Computed values

NaCl-type uranium nitride by SCAN → E_form -1.26 eV/atom; vs experiment: formation enthalpy -294.6 kJ/mol, or -1.527 eV/atom (298 K)
orthorhombic Th2Se5 (Pbcn) by HSEsol → E_form -1.79 eV/atom
tetragonal cadmium telluromolybdate (CdMoTeO6) (P-421m) by DFT (PBE) → E_form -1.51 eV/atom
L21 Co2TiGa by r2SCAN+D3 → E_form -0.54 eV/atom; vs experiment: formation enthalpy -216.8 kJ/mol (powder, 298 K, high-temperature direct synthesis calorimetry)
rock-salt thorium mononitride by BLYP → E_form -1.52 eV/atom; vs experiment: formation enthalpy -391.2 kJ/mol (298 K)
Ba4B11O20F (Cmc21) by HSE06 hybrid DFT → E_form -2.82 eV/atom
orthorhombic BaFe2Se3 (Pnma) by PBE0 → E_form -1.18 eV/atom
Ir3Ge7-type molybdenum antimonide by SCAN → E_form 0.00 eV/atom
orthorhombic BaLa2In2Se7 (Pbam) by BEEF-vdW → E_form -1.47 eV/atom
orthorhombic Ba2YInSe5 (Cmc21) by r2SCAN meta-GGA → E_form -1.92 eV/atom
antifluorite Li2Se (Fm-3m) by BEEF-vdW, with its ensemble's spread → E_form -1.29 eV/atom; vs experiment: formation enthalpy -434.1 kJ/mol (298 K, average of two measurements, calorimetry)
monoclinic potassium lutetium tungstate (KLuW2O8) (C2/c) by DFT (PBE) → E_form -2.54 eV/atom
hexagonal Pr3Ga3Ge2O10S3 (P-62c) by revPBE → E_form -1.97 eV/atom
cubic barium fluoride by revPBE → E_form -3.78 eV/atom; vs experiment: formation enthalpy -1197 kJ/mol, or -4.137 eV/atom
brucite magnesium hydroxide by DFT (PBEsol) → E_form -1.80 eV/atom; vs experiment: formation enthalpy -1.942 eV/atom (brucite, 298 K)
L12 ZrRh3 (Pm-3m) by r2SCAN0 → E_form -0.95 eV/atom
chalcopyrite-type zinc silicon phosphide by r2SCANh → E_form -0.42 eV/atom; vs experiment: formation enthalpy -123.9 kJ/mol
Heusler Pd2ZrSn by rVV10 → E_form -0.68 eV/atom
Co4Nb2O9 (P-3c1) by PBE0 → E_form -2.12 eV/atom
Nb2AlC MAX phase by vdW-DF3-opt2 → E_form -0.57 eV/atom
orthorhombic palladium disulfide (Pbca) by LAK → E_form -0.35 eV/atom; vs experiment: formation enthalpy -81.2 kJ/mol (298 K)
tetragonal HfAu (P4/nmm) by r2SCAN meta-GGA → E_form -0.59 eV/atom
B2 HfRu by DFT (PBE) → E_form -0.78 eV/atom; vs experiment: formation enthalpy -184 kJ/mol (by calorimetry)
D022 TaPd3 by revTPSS → E_form -0.51 eV/atom; vs experiment: formation enthalpy -144.4 kJ/mol (direct synthesis calorimetry at 1473 K)